Task: estimate the PBE result for Pb4SSeTe2 (P2/m) (+1.8% shear strain between [100] and [010]).
Answer: ΔE vs. the undeformed cell 0.849 meV per atom and shear stress 0.474 GPa

Task: estimate the r²SCAN+rVV10 result for HfZr3S8 (P-43m).
Answer: CBM effective mass 0.45 m0

Q: What does CHGNet 0.3.0+D3(BJ) (machine-learned potential) give for trigonal Te (P3121)?
A: The mean atomic volume is 33.6 Å³ per atom.
Measurements on it find a volume of 34.00 Å³/atom (diffraction).

Q: What does SevenNet-l3i5 (machine-learned potential) give for MnFe2Ni9 (P-3m1)?
A: The B0 is 187 GPa.